DFT results

La2Cr2O3Se2 in #139; LAK (remark: not the ground state); net magnetic moment μ: 0.89 μ_B/atom
NaInS in #63; r2SCAN+SOC (remark: doubtful: it includes the strain energy of another functional's geometry); formation energy per atom: -0.94 eV per atom
In5PAs2Sb2 in #44, +3.6% shear strain between [100] and [001]; DFT-PBEsol; lowest zone-center optical phonon frequency (negative if imaginary): 37.17 cm⁻¹
CsRb2WO3F3 in #146; DFT-PBEsol; B0: 34 GPa
Pb5Sn3Se8 in #166; sX-LDA (remark: doubtful: the gap is so narrow that the bands may be crossed or inverted); calculated smallest valence-to-conduction band gap at the same k-point: 0.065 eV
Be2PN3 in #36, at 10 GPa; r2SCAN+D4; ε(0): 8.2
Mg2SiSe4 in #227; DFT-r2SCAN; electron band mass: 0.12 mₑ
TiS2 in #136; GFN1-xTB (tight binding) (remark: doubtful: it relaxed to a cell whose proportions differ from the given one's by over 8%); V/N: 18.2 Å³/atom [expt.: TiS2 (C2/m): volume 39.12 Å³/atom (diffraction)]